At the rev-vdW-DF2 level, Sn₂AsI (Pmc2₁) (uniaxial [001] strain of -0.8%) shows a lattice constant a of 4.228 Å, a lattice constant b of 4.960 Å, a lattice constant c of 12.03 Å, a density of 5.783 g/cm³, a mean distance to the nearest neighbour of 2.822 Å and a shortest distance from As to its first shell of neighbours of 2.648 Å.

According to Stillinger-Weber (force field), zinc-blende HgSe (F-43m) has a volume of 28.1 Å³ per atom. When it is measured, the volume is 27.98 Å³/atom (diffraction).

At the r2SCAN level, HfZrTiO6 (P3m1) shows a volume of 10.3 Å³ per atom.

At the PET-OMat-S (machine-learned potential) level, Co₂Cu (I4/mcm) (at 12 GPa) shows a volume of 11.1 Å³ per atom.

At the PBE level, HoNi4Si2 (Pnnm) shows a formation energy of -0.62 eV per atom.

According to PBE0@PBE, an isolated sheet of SnO₂ has an ionization energy of 10.08 eV.

According to rVV10, WSnS₄ (P3m1) has a formation energy of -0.46 eV per atom.

At the SevenNet-l3i5 (machine-learned potential) level, HgPb₂ (I4/mcm) shows a volume of 30.2 Å³ per atom.

According to rSCAN, Ta₃CN₂ (C2/m) (uniaxial [100] strain of +1%) has a density of states within about 0.4 eV of the Fermi level of 0.342 states/eV per atom.

According to rev-vdW-DF2, beta-Pb₃P₂O₈ (R-3m) ((11-20) in-plane biaxial strain of +1%) (remark: doubtful) has a hole mass (harmonic mean over directions) of 1.742 m_e.

At the PBEsol level, Ba2ZnMoO6 (Fm-3m) shows a volume of 13.1 Å³ per atom.

According to AM05, an isolated sheet of MgI₂ has an ionization energy of 6.37 eV.

According to PBE, HfZr₃O₈ (P-4m2) (-2.4% (001) biaxial strain, out-of-plane dimension fixed) has an energy relative to the unstrained cell of 24.64 meV/atom and a mean in-plane stress, positive in tension of -15.23 GPa.

At the MACE-MPA-0 (machine-learned potential) level, HfTiSe₄ (Cmmm) (at 6 GPa) shows an enthalpy relative to the R-3m structure of -22.70 meV/atom.

At the HSE06@PBE level, HfGe₂SiO₈ (Pmmm) (uniaxial [001] strain of +1.5%) shows a calculated smallest direct gap of 3.439 eV.

According to PBEsol, VTaO₄ (I-4m2) has a volume of 12.1 Å³ per atom.

According to PBE+D4, CdHgSTe (Pmm2) has a shear modulus (Hill average) of 11.00 GPa, a Young's modulus (Hill average) of 30.61 GPa, a Poisson's ratio (Hill average) of 0.392, a longitudinal speed of sound in a polycrystal of 3.089 km/s, a transverse speed of sound in a polycrystal of 1.303 km/s and an elastic Debye temperature of 140.7 K.

According to PBEsol, α-TeO2 (P41212) (-3.6% uniaxial strain along [110]) (remark: doubtful) has a hole mass (harmonic mean over directions) of 1.698 m_e.

At the PBE level, Al₅PAs₂Sb₂ (Cm) (uniaxial [001] strain of -1.2%) shows a hole mass (harmonic mean over directions) of 0.336 m_e, an energy relative to the unstrained cell of 1.279 meV/atom and a uniaxial stress, positive in tension of -1.339 GPa.

According to LDA, LaAsO4 (I41/amd) (at 8 GPa) has a volume of 13.7 Å³ per atom.

According to PBE+U, Eu₂Pt₃Si₅ (Ibam) has a lattice constant a of 10.10 Å, a lattice constant b of 11.79 Å and a lattice constant c of 6.076 Å. Experimentally, it has a = 10.007, b = 11.666, c = 6.001 Å (293 K, diffraction, on the paper's own axes).

According to PBE, HgZn₄S₅ (R3m) (sheared by +3.6% between the [0001] and [11-20] axes) has a calculated smallest direct gap of 0.915 eV.

According to r2SCAN, Ru₃SiGe₄ (P3m1) has a volume of 17.7 Å³ per atom.

At the PBE level, Sc₂InC MAX phase shows a density of states within about 0.2 eV of the Fermi level of 0.495 states/eV per atom.